With LDA, we obtain for Al₄Co₃Ni (P4/mmm, #123) a computed VBM–CBM gap of 0.00 eV.

Calculations on CTe2 (Pbcn) (at 0.5 GPa) with PBEsol0 yield a computed minimum vertical band gap of 1.902 eV.

Calculations on Hf2V3Rh (R-3m) (-0.5% biaxial strain in the (0001) plane) with r²SCAN+SOC yield a volume of 16.0 Å3/atom.

Calculations on CdKO₂Rb (I4mm, #107) (under biaxial strain of -1.5% in the (001) plane) with r²SCANh yield a lowest photon energy hν with α ≥ 10 μm⁻¹ of 3.888 eV, a reflectance (589 nm) of 9.357 %, a refractive index n (λ = 589 nm) of 1.881, an extinction coefficient at 589 nm of 0.000, a refractive index n (λ = 193 nm) of 1.522 and an extinction coefficient at 193 nm of 1.355.

Calculations on NbCu3Al2 (P63/mmc) with SevenNet-0 (machine-learned potential) yield a ΔH_f of -0.20 eV/atom.

With r²SCAN, we obtain for CaIrO3-type Al2O3 (Cmcm) (at 6 GPa) a computed minimum vertical band gap of 5.887 eV. Experimentally, Al2O3 (R-3c) at ambient pressure has a band gap of 9.6 eV (XPS valence edge plus core-level electron energy loss onset).

With PET-MAD-S 1.6 (machine-learned potential), we obtain for BiCoSbY₆ (P-6, #174) a volume of 27.3 Å3/atom.

Calculations on Sc5Bi4S (I4/mmm) with r²SCAN yield an average DOS within approximately ±0.2 eV of the Fermi level of 0.279 states/eV per atom, a Hill shear modulus of 39.38 GPa, a polycrystalline Young's modulus (Hill) of 98.62 GPa, an elastic stiffness constant C11 of 113.3 GPa, an elastic stiffness constant C12 of 58.30 GPa and an elastic stiffness constant C13 of 26.98 GPa.

With PET-OMat-S (machine-learned potential), we obtain for C₄H₇BrINTe₂ (Cc, #9) (uniaxial strain ε = +1% along [001]) an elastic strain energy of 0.075 meV per atom and a σ_uniaxial (tensile > 0) of 0.103 GPa.

With r²SCAN, we obtain for Ag₃Al₂Ni (C2/m, #12) a volume of 15.4 Å3/atom.

Calculations on Ag₃LaO₄ (Pm-3n, #223) with r²SCAN yield a D_calc of 7.644 g/cm³, a mean NN distance of 2.223 Å, a lattice parameter along the a axis of 6.116 Å and a ⟨d_NN⟩ (Ag site, 4-fold coordination) of 2.162 Å.

With r²SCAN+rVV10, we obtain for O₂PdZn (R-3m, #166) an average DOS within approximately ±0.2 eV of the Fermi level of 0.660 states/eV per atom and an average band velocity magnitude at E_F of 3.820 10⁵ m/s.

With PET-OMAD-S (machine-learned potential), we obtain for BeSeTeZn (I-4m2, #119) a ΔH_f of -0.50 eV/atom.

Calculations on ψ-Au₃In₂ with GGA-PBEsol yield a ΔH_f of -0.17 eV/atom.

With HSE06+D3, we obtain for Br₄GeLa₄Si (P2/m, #10) a lattice parameter along the a axis of 7.608 Å, a unit cell dimension b of 4.398 Å, a lattice parameter c of 10.42 Å, a D_calc of 4.792 g/cm³, a mean NN distance of 3.065 Å and a β (conventional cell) of 104.1 deg.

With GGA-PBEsol, we obtain for Al₆Cu₃PtRu₂ (P4/mmm, #123) a lowest optical phonon frequency at Γ (imaginary shown as negative) of 59.19 cm-1.